We ran SCAN+rVV10 on AlCu2Rh (space group No. 99) and found that its formation energy is -0.47 eV per atom.

When černýite (SnCdCu2S4) is calculated with r2SCAN, the Voigt–Reuss–Hill shear modulus is 25.48 GPa, the Young's modulus (Voigt–Reuss–Hill average) is 68.40 GPa, the elastic constant C11 is 93.29 GPa, the elastic constant C12 is 64.41 GPa and the elastic constant C13 is 61.12 GPa.

We ran HSE06+BSE on AlGaN2 (space group No. 160) and found that its RI at 589 nm (incl. excitons) is 2.380.

Experiment gives NiSi (Pnma) a volume of 12.15 Å³/atom (diffraction). We ran LDA on NiSi (space group No. 59) and found that its V/N is 10.9 Å3/atom.

As measured, unstrained IrZrSb (F-43m) has a smallest direct gap of 1.9 eV (powder, diffuse reflectance). When half-Heusler IrZrSb (biaxially strained by -2.4% in the (001) plane) is calculated with LDA, the theoretical Eg^dir is 1.986 eV.

When NbLi3SeTe3 (space group No. 160) is calculated with WC, the electron effective mass is 0.72 m0.

When Sr2BiCl2 (space group I4/mmm) is calculated with r2SCAN, the mass per unit volume is 4.641 g/cm3, the mean nearest-neighbour distance is 3.097 angstrom, the lattice parameter a is 4.548 angstrom, the unit-cell edge length c is 15.75 angstrom and the average distance from the Cl site to its 4 nearest neighbors is 2.907 angstrom.

We ran PBEsol on GaCo3Sc2 (space group No. 166) (-1% strain applied along the [1-100] axis) and found that its lowest q = 0 optical phonon frequency ν_opt (minus sign if imaginary) is 96.31 cm-1.